Computed values

DFT (PBEsol) gives one-dimensional long-period superstructure PdCu3 (P4/mmm, #123) a computed band gap of 0.0 eV. In experiments on PdCu3 (Fm-3m), the band gap is 0 eV (a metal, no gap). GFN1-xTB (tight binding) gives ordered Ga0.5Al0.5P0.5As0.5 (Pmm2, #25) (ε_biax = -0.5% in the (001) plane) an E(ε) − E(0) of 0.326 meV atom⁻¹ and a ⟨σ_∥⟩ (tension positive) of -0.480 GPa. PET-MAD-S 1.6 (machine-learned potential) predicts that a sheet of SnZnTe2 (+1.5% in-plane biaxial strain) has an E(ε) − E(0) of 3.474 meV atom⁻¹ and an average in-plane stress σ_2D (+ tensile, − compressive) of 0.906 N/m. DFT (PBEsol) predicts that a sheet of ZrTi2S6 (remark: doubtful: the gap is so narrow that the bands may be inverted) has a hole conductivity effective mass (directional harmonic mean) of 0.156 mₑ. CHGNet 0.3.0 (machine-learned potential) gives TiNb3O8 (Immm, #71) (ε_biax = -1% in the (001) plane) a mean atomic volume of 12 A^3/atom. rVV10 predicts that MoReSe4 (P-6m2, #187) has a crystallographic density D_x of 7.765 g/cm^3, a mean NN distance of 2.565 angstrom, a lattice constant a of 3.382 angstrom, a c-axis lattice parameter of 12.91 angstrom and an average of the 3 shortest interatomic distances from the Se site of 2.565 angstrom. SCAN predicts that a sheet of Sb2SeTe2 has a computed band gap of 0.9 eV. DFT (PBE) gives W6Mn11B5 (C2/m, #12) a lattice constant a of 11.06 angstrom, a b lattice parameter of 7.720 angstrom, a c-axis lattice parameter of 6.689 angstrom and an angle β between the conventional lattice vectors a and c of 120.4 degrees. DFT (PBEsol) gives Y3CdAlS7 (P63) (+0.75% biaxial strain in the (0001) plane) (remark: doubtful) a hole conductivity effective mass (directional harmonic mean) of 0.940 mₑ. DFT (PBEsol) predicts that W2MoSi6 (Fmmm, #69) (ε_[001] = +1.5%, uniaxial) has a maximum distance from Mo to its first-shell neighbors of 2.632 angstrom and an average transverse strain of -0.194 %. DFT (PBEsol) predicts that Li2NaAs (Fm-3m) has an elastic tensor component C44 of 38.69 GPa, a ν_H of 0.183, an isotropic aggregate V_P of 5.285 km/s, a polycrystalline transverse sound velocity of 3.292 km/s and a Debye temperature from elastic constants of 424.9 K. DFT-LDA predicts that CoNi (P4/mmm, #123) (ε_biax = +0.75% in the (001) plane) has a mean density of states in a window of roughly ±0.2 eV centred on E_F of 1.218 states/eV per atom, a degree of spin polarisation around E_F of -70.54 % and a maximum site-projected spin moment of 1.596 μ_B. In experiments on unstrained CoNi (Fm-3m), the ordered moment is 1.8 μB (for Co, neutron diffraction). MACE-MPA-0 (machine-learned potential) predicts that ordered Ge0.5Sn0.25Si0.25O2 (P1, #1) has a mean atomic volume of 18 A^3/atom. revPBE+D3 gives beta-bismuth monoiodide (C2/m, #12) (+4.5% biaxial strain in (001), no Poisson relaxation) an electron band mass of 0.23 mₑ. In the lab, BiI (C2/m) shows an electron mass of 0.15 m_e (2.6e+18 carriers per cm³, in the basal plane, Shubnikov-de Haas cyclotron mass). r2SCAN meta-GGA predicts that ordered Sc0.25Al0.75N (Pm-3m, #221) has a lattice constant a of 4.188 angstrom, a crystallographic density D_x of 4.112 g/cm^3 and a mean NN distance of 2.094 angstrom. DFT (PBEsol) predicts that Sb10Te3 (R-3m) (-3% biaxial strain in the (0001) plane) has a mean atomic volume of 30 A^3/atom. In experiments on unstrained Sb10Te3 (R-3m), the volume is 30.84 Å³/atom (293 K, diffraction). DFT (PBEsol) gives NbZr2O6 (I4/mmm) (+1.2% biaxial strain in the (110) plane) a mean atomic volume of 11 A^3/atom. DFT (PBE) gives TiZr2O6 (Immm, #71) (P = 1.5 GPa) (remark: without LO-TO splitting) a top zone-centre optical mode of 645 cm⁻¹. MACE-MPA-0 (machine-learned potential) gives Mn6RuPtN2 (P4/mmm, #123) (remark: without LO-TO splitting) a top zone-centre optical mode of 579 cm⁻¹. MACE-MPA-0 (machine-learned potential) gives SrGaGeH (P3m1, #156) a B_0 of 45 GPa. HSE06 hybrid DFT gives RbCuH2O2 (C2, #5) a computed band gap of 4.1 eV. revPBE gives Sr4As2O (I4/mmm) (+1.5% uniaxial strain along [110]) a mean atomic volume of 29 A^3/atom. DFT (PBE) predicts that Sc2Mo2MnGe3 (Ibam, #72) has a mean atomic volume of 16 A^3/atom. PET-OMAD-S (machine-learned potential) predicts that TaVN2 (P-6) has a B_0 of 282 GPa.